First-principles data

crystal  space group  system  method  result  measured
cubic Al2NiRu  Fm-3m  -  PBEsol  a-axis lattice constant 5.840 Å  -
GaCsS2-mC16  -  -  r2SCAN  a-axis lattice constant 7.492 Å; lattice parameter b 12.33 Å; unit-cell edge length c 5.923 Å  a = 7.388, b = 12.128, c = 5.899 Å (monoclinic KFeS2 type, chains, single crystal, 293 K, single-crystal XRD, on the paper's own axes)
Si4C3Ge  Cm  As substituting for C (site 2 of 3), 16.7% As  PBE  a-axis lattice constant 12.90 Å; lattice parameter b 3.242 Å; unit-cell edge length c 6.070 Å; ⟨dNN⟩ (dopant site, 4-fold coordination) 2.411 Å; ΔV_atom/V_atom 8.652 %  -
rhombohedral Ti2Hf2CN3  R-3m  -  PBE  a-axis lattice constant 3.150 Å; unit-cell edge length c 30.44 Å  -
tetragonal cadmium thioaluminate (CdAl2S4)  I4_1/amd  indium-on-aluminum substitution, site fraction 1/8  PBEsol  a-axis lattice constant 7.306 Å; unit-cell edge length c 10.31 Å; ⟨dNN⟩ (dopant site, 6-fold coordination) 2.591 Å; ΔV_atom/V_atom 2.160 %  -
orthorhombic molybdenum digermanide  -  -  PBEsol  a-axis lattice constant 6.323 Å; lattice parameter b 3.434 Å; unit-cell edge length c 8.550 Å  a = 6.343, b = 3.451, c = 8.582 Å (diffraction, on the paper's own axes)
InBi  P4/nmm  -  PBE  a-axis lattice constant 4.978 Å; unit-cell edge length c 5.010 Å; mass density 8.661 g/cm^3; average nearest-neighbour interatomic distance 3.179 Å; shortest nearest-neighbor distance 3.179 Å  a = 5 Å (tetragonal PbO (B10) type, X-ray diffraction)
orthorhombic Sn4Ge3Si3  Imm2  aluminum-on-tin substitution (next to 2 Si and 2 Sn), doped with 12.5% aluminum  PBE  a-axis lattice constant 4.157 Å; lattice parameter b 4.237 Å; unit-cell edge length c 30.50 Å; ⟨dNN⟩ (dopant site, 4-fold coordination) 2.591 Å; ΔV_atom/V_atom -2.189 %  -
monoclinic AlGaSc3N5  Cm  -  r2SCAN  a-axis lattice constant 10.27 Å; lattice parameter b 3.101 Å; unit-cell edge length c 7.547 Å  -
tetragonal NbTiBa2O6  P4/mmm  -  PBE  a-axis lattice constant 4.085 Å; unit-cell edge length c 8.166 Å; mass density 6.231 g/cm^3; average nearest-neighbour interatomic distance 2.198 Å; Ba–neighbour distance averaged over the 12 closest atoms 2.889 Å  -
rhombohedral Al4PAs2Sb  R3m  -  PBE  a-axis lattice constant 4.098 Å; unit-cell edge length c 40.27 Å; mass density 3.493 g/cm^3; average nearest-neighbour interatomic distance 2.474 Å; shortest nearest-neighbor distance 2.385 Å  -
tetragonal copper(II) oxide (CuO)  P4_2/mmc  -  PBE  a-axis lattice constant 2.943 Å; unit-cell edge length c 5.160 Å  -